Calculated properties

formula; symmetry; case; method; volume [Å³/atom]; measured
MnLi2SiO4; Fmm2; -; PET-OMat-S (machine-learned potential); 11; MnLi2SiO4 (Pmn21): volume = 10.52 Å³/atom (295 K, diffraction)
ZrHfC2; R-3m; -; PBEsol; 12; -
Ge3C; P-4m2; -; r2SCAN; 17; -
BaS3; P-421m; -; PBE; 26; BaS3 (P21212): volume = 24.16 Å³/atom (diffraction)
PbHfO2S; P4/mmm; at 3 GPa; optB86b-vdW; 17; -
NaCl-type TmN; -; -; PBE; 14; volume = 13.90 Å³/atom (diffraction)
zinc-blende CuCl; -; -; revTPSS; 19; volume = 19.90 Å³/atom (diffraction)
Heusler InMnNi2; -; -; PBEsol; 13; volume = 13.96 Å³/atom (diffraction)